## Ge2Si5C [Cmm2]
r2SCAN results
calculated VBM–CBM gap: 0.00 eV

## As2 Ni2 Sr1 [I4/mmm, tetragonal], +3% equibiaxial strain in (100), other strain components zero
OFR2 results
calculated VBM–CBM gap: 0.00 eV
expt.: unstrained As2 Ni2 Sr1 (I4/mmm): band gap 0 eV (a metal, no gap)

## Ag1 Sb2 Sn1 [Cmmm, orthorhombic]
r2SCAN results
⟨v$_F$⟩: 8.662 10⁵ m/s

## Bi1 Ca2 Mg1 Sb1 [Cmc2$_1$, orthorhombic]
PBEsol results
minimum optical phonon frequency ω$_{min}$ at the Γ point (imaginary modes negative): 44.40 cm-1

## Ca5 Nb1 O6 [C2/m, monoclinic], -1.2% strain applied along the [100] axis
optB86b-vdW results
density of electronic states g(E) within roughly 0.4 eV on either side of the Fermi level: 0.479 states/eV per atom

## BaAuIn3 [I4mm]
PBEsol results
(ρλ)_ab: 13.70 10⁻¹⁶ Ω m²
ρλ along the c-axis: 20.77 10⁻¹⁶ Ω m²
Poisson's ratio ν$_H$ in the Hill approximation: 0.318
longitudinal acoustic velocity (polycrystalline average): 3.150 km s⁻¹
polycrystalline transverse sound velocity: 1.629 km s⁻¹
θ$_D$ from elastic constants: 180.9 K

## ordered Ta$_{0.5}$Nb$_{0.5}$ [Cmme, orthorhombic]
PET-OMat-S (machine-learned potential) results
ΔH$_f$: 0.00 eV atom⁻¹

## D022 vanadium trialuminide [I4/mmm, tetragonal], +4.5% [100]/[001] shear strain
PBEsol results
remark: without LO-TO splitting
highest-frequency Γ mode without LO–TO splitting: 394 cm-1

## Cl1 Cs2 F1 [R$\bar{3}$m, rhombohedral]
r2SCAN results
remark: without LO-TO splitting
highest-frequency Γ mode without LO–TO splitting: 175 cm-1

## InS [Pnnm], -3.6% biaxial strain in the (100) plane, other dimensions held
HSE06 results
remark: doubtful: the result may owe much to the strain of another method's geometry
calculated minimum direct band gap: 2.743 eV
expt.: unstrained InS (Pnnm): smallest direct gap 2.45 eV (single crystal, 290 K, electroreflectance)

## Al3 Rh1 Ru2 [P4/mmm, tetragonal]
PBEsol results
ΔH$_f$: -0.80 eV atom⁻¹

## Al2 Br4 Hg1 Pb1 [C2/m, monoclinic]
r2SCAN+SOC results
density of electronic states g(E) within roughly 0.2 eV on either side of the Fermi level: 0.175 states/eV per atom